formula & symmetry & case & method & remark & result & measured \\
\hline
LaCrGe3 & P63/mmc & Ni substituting for Cr, 16.7% Ni & PBE & - & a 6.211 Å; unit-cell parameter c 5.777 Å; doped-site bond distance d_avg, averaged over the 6 nearest neighbours 2.493 Å; change in average atomic volume 0.266 % & - \\
ordered In0.2Al0.8P & Cm & neutral vacant Al site (Va_Al) (site 2 of 4), 30-atom supercell, referenced to the pure elements & LDA & doubtful: it includes the strain energy of another functional's geometry & formation enthalpy 5.36 eV & - \\
GaAl2Sb3 & Cm & - & PBEsol & - & calculated smallest valence-to-conduction band gap at the same k-point 0.591 eV & - \\
In4Ga2PNAs4 & C222 & - & PET-MAD-S 1.6 (machine-learned potential) & - & compression modulus 69 GPa & - \\
B2NP & R3m & neutral vacant B site (Va_B) (next to 3 N and 1 P), 28-atom supercell, referenced to the pure elements & LDA & - & formation enthalpy 0.83 eV & - \\
InGaAl4As6 & C222 & - & PBEsol & - & mean In–neighbor distance (4 nearest neighbors) 2.605 Å & - \\
(001) PtSn4 surface & Ccce & 9.6-Å-thick slab & PBE & - & vacuum work function 4.32 eV & PtSn4 (orthorhombic PtSn4, Ccce): work function = 4.7 eV (film, (010) face, photoemission secondary electron cut-off) \\
ScSbGa2YN5 & Imm2 & - & PET-OMAD-S (machine-learned potential) & - & volume per atom 14.3 Å^3/atom & - \\
ordered Ga0.8Al0.2As0.8Sb0.2 & Cm & - & MACE-MPA-0 (machine-learned potential) & - & compression modulus 60 GPa & - \\
WMo2CrN4 & P-3m1 & - & LDA & - & ΔHf -0.79 eV/atom & - \\
Ti5Ge3 & P6_3/mcm & neutral C interstitial (C_i), in the titanium-rich limit, using a cell of 32 atoms & MS2 & doubtful: it includes the strain energy of another functional's geometry & formation enthalpy -2.03 eV & - \\
Nb6PbSn & Pm-3 & neutral antisite Nb on the Sn sublattice (Nb_Sn), 32 atoms/cell & PBE & - & mean outward NN displacement Δr around the defect -0.021 Å; max. displacement of host atoms 0.021 Å & - \\
Cu2FeSnS4 & Fmm2 & Sn-site Sb (Sb_Sn), on 1 of 4 sublattice sites & r2SCAN & doubtful & total spin moment ms of the cell 0.223 Bohr magnetons; largest on-site spin moment 3.267 Bohr magnetons & - \\
(11-20) GeSi3C3Sn surface & R3m & 8.4-Å-thick slab & r2SCAN & doubtful: the gap is so narrow that the bands may be crossed or inverted & calculated electronic band gap 0.11 eV & - \\
orthorhombic MgSiN2 & Pna21 & (100) surface, 10.6 Å film & PBE & - & E_vac − E_CBM 2.64 eV & - \\
(101) CuO surface & P4_2/mmc & 10.3-Å-thick slab & WC & doubtful: it includes the strain energy of another functional's geometry & surface energy 0.78 J/m2 & - \\
ordered Mo0.5W0.5STe & P3m1 & neutral vacant Te site (Va_Te) (next to 3 W), 24-atom supercell, referenced to the pure elements & PBE & doubtful: it includes the strain energy of another functional's geometry & formation enthalpy 1.41 eV & - \\
ordered GaTe0.75Se0.25 & P3m1 & neutral antisite Te on the Se sublattice (Te_Se), 32 atoms/cell & HSE06@PBE & - & calculated occupied-unoccupied gap 0.816 eV & - \\
Zn2Al3 & Immm & (001) surface, 14.1 Å film & optB88-vdW & doubtful: it includes the strain energy of another functional's geometry & surface energy 0.82 J/m2 & - \\
Ga7As2P2Sb3 & P1 & - & PBE & - & mean P–neighbor distance (4 nearest neighbors) 2.420 Å & - \\
(100) ordered SrZr0.5Ti0.5O3 surface & I4/m & 8.5-Å-thick slab & PBE & - & average distance from each atom to its closest neighbor 2.059 Å; distance between the top and bottom atomic planes of the slab 7.726 Å; closest atom–atom distance 1.767 Å & - \\
Ge3SiO8 & P2/m & - & MACE-MPA-0 (machine-learned potential) & - & ΔHf -2.02 eV/atom & - \\
Ti6Ir7Al16 & Fm-3m & neutral antisite Ti on the Ir sublattice (Ti_Ir) (site 2 of 2), 29 atoms/cell & PBE & - & electronic density of states near the Fermi level (within about 0.4 eV) 0.594 states/eV per atom & - \\
HfZrTiN3 & Imm2 & - & PBEsol & - & volume per atom 10.9 Å^3/atom & - \\